Simulation summary

Compound, Space group, Functional, Result, lab value
Cu4SiAs2P6, P-1, DFT-HSE06, computed Eg (direct) 1.81 eV; theoretical density 4.58 g/cm3; formation energy ΔEcp relative to the most competing phases 21 meV atom⁻¹, -
PdHgCs2F6, I4/mmm, DFT-HSE06, computed Eg (direct) 3.03 eV, -
NaNO2, Imm2, DFT-HSE06, computed Eg (direct) 4.70 eV; theoretical density 2.12 g/cm3; formation energy ΔEcp relative to the most competing phases 22 meV atom⁻¹, "optical gap = 3.14 eV (293.15 K, optical absorption edge), density = 2.168 g/cm³ (given as specific gravity)"
TlCsGe2Br6, Fm-3m, HSEsol, computed Eg (direct) 0.69 eV; computed Eg (with SOC) 0.52 eV; theoretical density 4.96 g/cm3; formation energy ΔEcp relative to the most competing phases 29 meV atom⁻¹, -
LiAuCl2, P42/mcm, rev-vdW-DF2, computed Eg (direct) 2.59 eV, -
K2CN2, C2/m, DFT-HSE06, computed Eg (direct) 4.61 eV, -
Co2IBr5, Fdd2, DFT-HSE06, computed Eg (direct) 2.21 eV; computed Eg (with SOC) 1.95 eV, -
lithium orthogermanate (Li4GeO4), Cmcm, DFT-PBEsol, computed Eg (direct) 4.22 eV, -
SnBrCl, Pnma, HSEsol, computed Eg (direct) 3.62 eV; computed Eg (with SOC) 3.39 eV; theoretical density 4.75 g/cm3; formation energy ΔEcp relative to the most competing phases 11 meV atom⁻¹, -
LiBe(SO4)F, P21/m, DFT-HSE06, computed Eg (direct) 8.67 eV; theoretical density 2.56 g/cm3, -
CCOC (Ca2CuO2Cl2), I4/mmm, DFT-r2SCAN, computed Eg (direct) 1.24 eV, -
PdKCsPo2, Pmmn, DFT-HSE06, computed Eg (direct) 1.60 eV, -
NiBaO2, I-42d, r²SCAN+U, computed Eg (direct) 2.57 eV, -
Cs3Ag3P2, R-3m, DFT-HSE06, computed Eg (direct) 2.11 eV; theoretical density 5.00 g/cm3; formation energy ΔEcp relative to the most competing phases -70 meV atom⁻¹, -
RbTlSe2, I-42d, DFT-HSE06, computed Eg (direct) 1.21 eV, -
GaI, Fm-3m, DFT-HSE06, computed Eg (direct) 1.93 eV, -